HSE06 run on LiAlAsCl7 (space group P63mc) finished: calculated band gap = 5.39 eV
r2SCAN run on Zr₂Cd (space group I4/mmm, #139) finished: shear modulus = 33 GPa, Young's modulus = 88 GPa
HSE06 run on hexagonal KLiSO₄ finished: calculated band gap = 7.28 eV
r²SCAN+rVV10 run on NaMnP (space group P4/nmm, #129) finished: largest atomic moment = 3.73 μB, magnetisation = 0.00 T, lead of parallel spins over the best other order = -546 meV per magnetic atom; vs measured: ordered moment = 3.65 μB (PbFCl type, for Mn, extrapolated to 0 K)
r²SCAN+rVV10 run on Rb2Co2O5 (space group C2/m) finished: density = 4.48 g/cm³, energy above competing phases = 127 meV/atom, cohesive energy = 4.21 eV/atom
r2SCAN run on BaPbTi2O6 (space group R3m) finished: formation energy = -2.97 eV/atom
r²SCAN+U run on K₂CoMo₃O₁₁ (space group C2/c, #15) finished: net magnetic moment = 0.00 μB/atom
r²SCAN+rVV10 run on FeSbO4 (space group P21/c) finished: largest atomic moment = 3.92 μB, magnetisation = 0.00 T, lead of parallel spins over the best other order = -121 meV per magnetic atom
r²SCAN+U run on CaCoF₆ (space group R3̄, #148) finished: volume = 13.1 Å³/atom
PBE run on CeYCSe (space group R3m) finished: density = 6.34 g/cm³, energy above competing phases = -15 meV/atom, cohesive energy = 5.86 eV/atom, states at Fermi level = 0.74 per eV per atom
PBE run on AgLa₂CoO₆ (space group P2₁/c, #14) finished: net magnetic moment = 0.20 μB/atom
PBE run on La₂CuSbS₅ (space group Ima2, #46) finished: formation energy = -1.33 eV/atom
r²SCAN+rVV10 run on Hg2GeSe4 (space group I-4) finished: net magnetic moment = 0.00 μB/atom
PBEsol run on ordered Mn₂Ga₀.₅Al₀.₅ (space group P4/mmm, #123) finished: volume = 11.2 Å³/atom
PBE run on W5P4 (space group I4/m) finished: calculated band gap = 0.00 eV
r²SCAN+U fit to orders run on BaFe₂O₄ (space group P3̄1m, #162), transition: Néel finished: Curie-Weiss temperature by the fit to orders = -1336 K, magnon bandwidth by the fit to orders = 136 meV, magnon speed by the fit to orders = 37.2 km/s
r²SCAN with spin-orbit coupling run on AgAuS (space group Pnma, #62) finished: spin splitting at the valence edge in r2SCAN = 0.000 meV, Rashba coefficient of the valence edge in r2SCAN = 0.00 eV Å, spin splitting at the conduction edge in r2SCAN = 0.000 meV, Rashba coefficient of the conduction edge in r2SCAN = 0.00 eV Å, valley splitting of the valence edge in r2SCAN = 0.000 meV
r²SCAN+D3 run on CaF₂·4H₂O (space group P1, #1) finished: net magnetic moment = 0.00 μB/atom
HSE06 run on K₆MgSi₈ (space group Pnnm, #58) finished: calculated band gap = 1.95 eV
r2SCAN run on LuPaO₄ (space group Pmmn, #59) finished: density = 10.28 g/cm³, energy above competing phases = 19 meV/atom, cohesive energy = 7.60 eV/atom
HSE06 run on Ru₂O₅ (space group C2/c, #15) finished: calculated band gap = 1.10 eV
BEEF-vdW run on Zn2TcO4 (space group Imm2), compare: mixture finished: formation energy in BEEF-vdW = -1.399 eV per atom, spread of the formation energy over BEEF-vdW's ensemble = 0.242 eV per atom, spread of the energy above the mixture of its competing phases = 20 meV per atom, share of the ensemble in which it lies below the mixture of its competing phases = 2 %
r2SCAN run on chalcopyrite ZnSiP₂ (space group I4̄2d, #122) finished: density = 3.41 g/cm³, energy above competing phases = -156 meV/atom, cohesive energy = 3.63 eV/atom; vs measured: density = 3.39 g/cm³ (X-ray)
PBE run on Gd2Si2O7 (space group C2/m) finished: net magnetic moment = 0.00 μB/atom
PBE0 run on CsHfF5 (space group Amm2) finished: volume = 24.7 Å³/atom
PBE run on BaNiO3 (space group P63mc) finished: net magnetic moment = 0.00 μB/atom
HSE06 run on Na₂Ti(BO₃)₂ (space group R3̄m, #166) finished: calculated band gap = 3.70 eV
r²SCAN+rVV10 run on Sb₂S₃ (space group P2₁, #4) finished: volume = 27.5 Å³/atom; vs measured: Sb2S3 (Pnma): volume = 24.36 Å³/atom (diffraction)
r2SCAN run on BaPd₂Ge₂ (space group I4/mmm, #139) finished: net magnetic moment = 0.00 μB/atom
r2SCAN run on Cs₃GeF₇ (space group P4/mbm, #127) finished: volume = 19.8 Å³/atom; vs measured: volume = 20.06 Å³/atom (diffraction)
r2SCAN run on Li3B2I (space group P63/mmc) finished: density = 2.11 g/cm³, cohesive energy = 3.33 eV/atom, states at Fermi level = 0.21 per eV per atom
r2SCAN run on Cu₁₁O₆ (space group P3̄m1, #164) finished: density = 6.02 g/cm³, energy above competing phases = 56 meV/atom, cohesive energy = 4.00 eV/atom, states at Fermi level = 0.53 per eV per atom